Within N12, MoMnCu₆ intermetallic in P6̄m2, #187 (lattice parameters set to MoMnCo₆ values) is found to have a total magnetic moment per atom of 0.45 μ_B/atom. BaMg6Ag4 in P-6m2 was studied in r2SCAN meta-GGA, where its volume equals 22.7 Å3/atom. Within DFT (PBEsol), In4Cd3 in R-3m (remark: doubtful: it relaxed to a cell whose proportions differ from the given one's by over 8%) is found to have a volume of 24.0 Å3/atom. Within DFT (PBEsol), Nb₂MoWO₁₀ (niobium molybdenum tungsten oxide) in P4̄m2, #115 is found to have a volume of 14.0 Å3/atom. Within GFN1-xTB (tight binding), In₂PAs in Pm, #6 (+2.4% biaxial strain parallel to (001)) is found to have a volume of 28.0 Å3/atom. Within HSE06+D3, CO₂ in Pbcn, #60 (at p = 8 GPa) is found to have a longest center-to-vertex distance in the O coordination polyhedron of 1.158 angstrom and a ΔV/V of -30.78 %. LaY₂Sc₃O₉ (lanthanum yttrium scandium oxide) in Cm, #8 was studied in GW (G0W0 from HSE06), where its calculated energy gap equals 5.51 eV. CoCu₇ intermetallic in Fm3̄m, #225 was studied in HSE06 hybrid DFT (remark: not the ground state; doubtful), where its volume equals 12.1 Å3/atom. Within PBEsol+D3(BJ), In₂TlCsICl₃ in Cm, #8 (remark: doubtful: it includes the strain energy of another functional's geometry) is found to have a ΔE relative to the Pm configuration of -17.29 meV per atom. When unstrained TiRu2Si (Fm-3m) is measured, the band gap is 0.24 eV (polycrystal). TiRu2Si in Fm-3m (-0.5% uniaxial strain along [110]) was studied in LAK, where its calculated energy gap equals 0.23 eV. Within DFT (PBEsol), BiK₃As₆Se₁₂ in P3̄, #147 (+1% axial strain in the [11̄00] direction) (remark: doubtful) is found to have a hole effective mass (harmonic mean over directions) of 1.343 m_e. Al₄Te₃Se₃ in Cm, #8 was studied in HSE06 hybrid DFT, where its volume equals 30.6 Å3/atom. When PbZr0.5Ti0.5O3 (alloy, P4mm) is measured, the refractive index is 2.54 (film, ellipsometry at 633 nm). Pb₂ZrTiO₆ (lead zirconium titanium oxide) in P4/mmm, #123 was studied in QSGW, where its onset of the high-absorption region (α ≥ 10/μm) equals 4.511 eV, its power reflection coefficient at 589 nm equals 18.16 %, its optical constant n at 589 nm equals 2.485, its extinction coefficient at 589 nm equals 0.000, its optical constant n at 193 nm equals 2.968 and its extinction coefficient at 193 nm equals 1.611. Ga₅InB₂P₈ in R3m, #160 was studied in PET-OMat-S (machine-learned potential), where its minimum optical phonon frequency ω_min at the Γ point (imaginary modes negative) equals 38.63 cm⁻¹. Within r2SCAN meta-GGA, MnCu₂Ga intermetallic in P4/mmm, #123 is found to have a total magnetic moment per atom of 0.00 μ_B/atom. Within LAK, SrGa2 in P6/mmm (+4.5% uniaxial strain along [1-100]) (remark: doubtful) is found to have a strain energy per atom of 17.77 meV per atom. Within r2SCAN meta-GGA, Ba₂Pd₂Ag intermetallic in C2/c, #15 (remark: without LO-TO splitting) is found to have a highest phonon wavenumber at q = 0 (without LO–TO splitting) of 135 cm⁻¹. Within DFT (PBEsol), Ca₂BiI (calcium bismuth iodide) in R3̄m, #166 (lattice parameters set to Sr₂BiI values) is found to have a c13 of 5.32 GPa, a c33 of 23.04 GPa, a c44 of 4.59 GPa, a Voigt-Reuss-Hill Poisson ratio ν_VRH of 0.291, a speed of sound (longitudinal, polycrystalline) of 2.298 km s⁻¹ and a polycrystalline shear wave velocity of 1.248 km s⁻¹. Mo₃TiSe₇Te in P3m1, #156 was studied in GFN1-xTB (tight binding) (remark: doubtful: it relaxed to a cell whose proportions differ from the given one's by over 8%), where its density of electronic states g(E) within roughly 0.4 eV on either side of the Fermi level equals 0.405 states/eV per atom. Within r2SCAN meta-GGA, Rb₂TaNbO₆ (rubidium tantalum niobium oxide) in Imm2, #44 is found to have a volume of 13.5 Å3/atom. RbIrAsO6 in P312 was studied in SCAN, where its total magnetic moment per atom equals 0.30 μ_B/atom. Within r²SCAN+D3(BJ), HfPt2SSe5 in Cm is found to have a me* of 0.41 m_e. Within DFT (PBEsol), ScCuPb in P-62m (-1.6% biaxial strain in the (10-10) plane) is found to have a volume of 19.1 Å3/atom. Within PET-MAD-S 1.6 (machine-learned potential), TiAgAl3 in P3m1 is found to have a minimum optical phonon frequency ω_min at the Γ point (imaginary modes negative) of 136.6 cm⁻¹. Within SevenNet-l3i5 (machine-learned potential), Ti₂Co₃Cu₂ intermetallic in R3m, #160 is found to have a formation energy from the elements of 0.04 eV per atom. AuSbO₂ in C2/m, #12 was studied in SevenNet-l3i5 (machine-learned potential), where its arithmetic mean of the Voigt and Reuss shear moduli equals 15.87 GPa, its Young's modulus E in the Hill approximation equals 41.44 GPa, its maximum phonon frequency at Γ (simulation cell) equals 606.9 cm⁻¹, its Voigt-Reuss-Hill Poisson ratio ν_VRH equals 0.305, its speed of sound (longitudinal, polycrystalline) equals 2.636 km s⁻¹ and its polycrystalline shear wave velocity equals 1.396 km s⁻¹. CuBC₄N₄ in P4̄3m, #215 ((110)-plane biaxial strain: +2%, cell clamped out of plane) was studied in HSE06 hybrid DFT, where its calculated energy gap equals 4.74 eV. TaNb3AsP3 in Cm (-3% biaxial strain in the (001) plane) was studied in r2SCAN meta-GGA, where its density of electronic states g(E) within roughly 0.2 eV on either side of the Fermi level equals 0.122 states/eV per atom, its strain energy per atom equals 31.08 meV per atom and its average in-plane stress (tensile positive) equals -10.40 GPa. Within DFT (PBEsol), Na2TiF6 in P-31m (on the lattice of Na2ZrF6) is found to have a K0 of 28 GPa. Within HSE06 hybrid DFT, PdAg₂Sn₄ intermetallic in C2/m, #12 is found to have a Debye temperature from elastic constants of 200.5 K. In the lab, Al2Cu (I4/mcm) shows a volume of 14.96 Å³/atom (diffraction). Al₂Cu intermetallic in I4₁/amd, #141 was studied in MACE-MPA-0 (machine-learned potential), where its volume equals 15.1 Å3/atom. Mg4CdHgBe2Se8 in Pm was studied in PET-MAD-S 1.6 (machine-learned potential) (remark: without LO-TO splitting), where its highest phonon wavenumber at q = 0 (without LO–TO splitting) equals 529 cm⁻¹.